DFT results

| formula | space group | system | theory | result | measured |
|---|---|---|---|---|---|
| tetragonal Ga2SiSe | #122 | - | DFT (PBE) | average volume per atom 24.0 Å^3/atom | - |
| orthorhombic CsLuZnSe3 | #63 | - | r2SCAN+rVV10 | E_form -1.62 eV per atom | - |
| monoclinic Sr2ScPaO6 | #14 | - | DFT (PBE) | E_form -3.36 eV per atom | - |
| monoclinic NiVF8 | #7 | element: Li | r2SCAN+U | mean binding energy of Li in the voids 6.24 eV per atom; mean voltage on filling with Li 6.24 V; swelling on filling with Li 5.7 %; energy above rivals once filled with Li 34 meV per atom; mean voltage of filling it with Li 6.24 V | - |
| Li2MgMn3O8 | R-3m | - | r2SCAN+U | E_form -2.21 eV per atom | - |
| monoclinic Cu4SiAs2P6 | #15 | - | hybrid DFT (HSE06) | calculated energy band gap 1.74 eV | - |
| Ta2Mo2O11 | R-3m | - | r2SCAN+D4 | net spin moment 0.00 μ_B/atom | - |
| C14 TmMg2 | - | - | DFT (PBE) | ρ 4.75 g/cc; decomposition energy ΔE_d (compound minus competing phases) -5 meV per atom; total DOS at the Fermi energy 0.99 per eV per atom | - |
| (SCl2)(POCl3) | P-1 | - | r2SCAN+rVV10 | ρ 2.13 g/cc; decomposition energy ΔE_d (compound minus competing phases) 40 meV per atom; cohesion energy 2.88 eV per atom | - |
| cubic Sr2InTaO6 | #225 | - | DFT (r2SCAN) | E_form -2.94 eV per atom | - |
| triclinic HgSnF8 | #2 | - | hybrid DFT (HSE06) | calculated energy band gap 1.73 eV | - |
| BaNbO2N | P3121 | - | DFT (PBE) | net spin moment 0.00 μ_B/atom | - |
| trigonal TlInS2 | #152 | - | r2SCANh | average volume per atom 29.9 Å^3/atom | TlInS2 (P63/mmc): volume 23.43 Å³/atom (diffraction) |
| monoclinic SrCuSbOSe2 | #11 | - | r2SCAN+rVV10 | net spin moment 0.00 μ_B/atom | - |
| trigonal NaCaUCl6 | #143 | - | r2SCAN+rVV10 | ρ 4.13 g/cc; cohesion energy 4.37 eV per atom | - |
| triclinic Sb3AsO6 | #2 | - | hybrid DFT (HSE06) | calculated min. direct gap 4.27 eV; calculated electronic band gap E_g with SOC included 4.21 eV | - |